DFT results

Within mBEEF, CsCl-type scandium arsenide is found to have a volume per atom of 19.2 Å^3/atom. When ScAs (Fm-3m) is measured, the volume is 20.39 Å³/atom (diffraction).
Cd1 Mg1 Te6 Zn4 (space group P3m1) was studied in PBEsol, where its volume per atom equals 29.8 Å^3/atom.
Within r²SCAN, Cd2 Mg1 O5 Zn2 (space group I-4m2) is found to have a volume per atom of 13.5 Å^3/atom.
Within HSE06, Ge1 Na2 Sn1 Zn2 (space group P-6m2) is found to have a volume per atom of 21.3 Å^3/atom.
Al2 Ni1 Pt1 (space group I-4m2) was studied in HSE03, where its volume per atom equals 13.2 Å^3/atom.
calcium titanate (space group Amm2) was studied in AM05, where its volume per atom equals 11.6 Å^3/atom. When CaTiO3 (Pnma) is measured, the volume is 11.17 Å³/atom (298 K, diffraction).
Ag1 Mg1 Pt4 (space group F-43m) was studied in PBEsol+U, where its volume per atom equals 16.8 Å^3/atom.
Within PBEsol, N2 O1 Zr2 (space group C2/m) (biaxial ε_∥ = +1%, (100) plane) is found to have a volume per atom of 12.0 Å^3/atom.
Within HSE06, LaRuPbSi (space group P21/m) (-1% uniaxial strain along [010]) is found to have a volume per atom of 22.0 Å^3/atom.
hafnium sesquioxide (space group C2/m) (uniaxial [010] strain of +1.5%) was studied in PBEsol, where its volume per atom equals 12.7 Å^3/atom.
hafnium monoxide (space group P-62m) (uniaxial [11-20] strain of -2%) was studied in PBEsol, where its volume per atom equals 12.1 Å^3/atom.
Ba1 Rh3 Zn2 (space group P6/mmm) (biaxial ε_∥ = -3.6%, (0001) plane) was studied in r2SCAN+SOC, where its volume per atom equals 17.3 Å^3/atom.
Within SevenNet-l3i5 (machine-learned potential), AuCu3-type NpGa3 is found to have a volume per atom of 19.5 Å^3/atom.
Ag2 Ba1 Bi1 Sb1 Sr1 (space group Imm2) was studied in r²SCAN, where its volume per atom equals 31.1 Å^3/atom.
Within HSE06, LiNbO3-type zinc metastannate (space group R3c) (uniaxial [1-100] strain of +2.4%) is found to have a volume per atom of 11.4 Å^3/atom.
Within CHGNet 0.3.0+D3(BJ) (machine-learned potential), Sc2In2Al3N7 (space group Cm) is found to have a volume per atom of 10.5 Å^3/atom.
Within HSE06+D3, Hf1 S2 Se4 Sn2 (space group Cm) is found to have a volume per atom of 25.6 Å^3/atom.
Mn1 Pb4 Se2 Te3 (space group I4mm) (biaxial ε_∥ = -1.2%, (001) plane) was studied in MACE-MPA-0 (machine-learned potential) (remark: not the ground state), where its volume per atom equals 30.8 Å^3/atom.
Within BLYP, IGZO (space group R3m) is found to have a volume per atom of 12.6 Å^3/atom.
Within r2SCAN+D3(BJ), mercury telluride (space group Pnma) is found to have a volume per atom of 33.3 Å^3/atom. When HgTe (F-43m) is measured, the volume is 33.85 Å³/atom (diffraction).
Hf1 Rh5 (space group Cmmm) (biaxial ε_∥ = +0.5%, (001) plane) was studied in PBEsol, where its volume per atom equals 14.5 Å^3/atom.
Within r²SCAN, Sr2Cu3O5 (space group Cmmm) (+1% biaxial strain in the (010) plane) is found to have a volume per atom of 13.3 Å^3/atom.
Ag2 Ni2 Sn3 (space group Amm2) was studied in LDA, where its volume per atom equals 18.1 Å^3/atom.
Within OFR2, Al4 Cu3 Pt1 (space group Im-3m) is found to have a volume per atom of 13.2 Å^3/atom.